Computed values

At the LDA level, NaFeF3 in Cmcm (+2% uniaxial strain along [010]) shows an average DOS within approximately ±0.2 eV of the Fermi level of 0.706 states/eV per atom, a spin polarization P close to the Fermi level of -100 %, a max. atomic spin moment m$_s$ of 3.595 Bohr magnetons, an E(ε) − E(0) of 0.622 meV/atom and an axial stress under uniaxial loading (tensile positive) of 1.388 GPa. In the lab, unstrained NaFeF3 (Pnma) shows an ordered moment of 4.242 μB (for Fe, powder neutron diffraction).
At the rSCAN level, molybdenum trisulphide in P6$_3$ shows a m$_h$* (harmonic average over directions) of 2.938 m0.
At the mBJ level, magnesium boron nitride in P4/mmm shows a median photon energy of the optical transitions of 8.924 eV.
According to r2SCAN, InCrFCl$_2$ in P4/mmm (ferromagnetic alignment) has a volume of 21 Å3/atom.
At the PET-OMat-S (machine-learned potential) level, Rh$_2$Ni$_3$ in Immm (remark: without LO-TO splitting) shows a highest Γ-point phonon frequency of 244 cm^-1.
According to optB88-vdW, LiAgCu$_4$Ga$_2$S$_8$ in Amm2 has a computed energy band gap of 0.0 eV.
At the LDA level, rhombohedral bismuth(III) telluride in R$\bar{3}$m (+2.4% uniaxial deformation along [0001]) shows a volume of 34 Å3/atom. In experiments on unstrained Bi2Te3 (R-3m), the volume is 33.95 Å³/atom (diffraction).
According to HSE06, TiRh$_4$Zn$_2$Ge in I4mm (remark: doubtful: it includes the strain energy of another functional's geometry) has a formation energy per atom of -0.9 eV/atom.
According to HSE06+D3, chlorine in Cmce (+2.25% uniaxial deformation along [100]) has a length of lattice vector a of 6.891 Å, a b lattice parameter of 4.405 Å, a lattice constant c of 8.435 Å, a density ρ of 1.839 g/cm³, a mean nearest-neighbour distance of 1.971 Å and a minimum first-shell distance around Cl of 1.971 Å. Experiment gives Cl (Cmce) a = 6.145, b = 4.395, c = 8.154 Å (22 K, diffraction, on the paper's own axes). Experiment gives unstrained Cl2 (solid, Cmce) a density of 2.03 g/cm³ (solid state).
According to mBEEF, Y$_2$NiZn in P2$_1$/m (-0.8% uniaxial deformation along [001]) has a computed energy band gap of 0.0 eV.
According to r2SCAN, ordered HgSn$_{0.5}$Ge$_{0.5}$Sb$_{1.5}$P$_{0.5}$ in P1 (at p = 4 GPa) has a volume of 29 Å3/atom.
According to HSEsol, Sc$_2$FeAl$_4$Ga$_2$ in I4/mmm has an elastic stiffness constant C$_{33}$ of 200.4 GPa, an elastic stiffness constant C$_{44}$ of 40.32 GPa, a Voigt-Reuss-Hill Poisson ratio ν$_{VRH}$ of 0.260, a longitudinal wave velocity of the polycrystalline aggregate of 6.386 km/s, a shear sound speed (polycrystalline) of 3.638 km/s and a Θ$_D$ (elastic) of 470.3 K.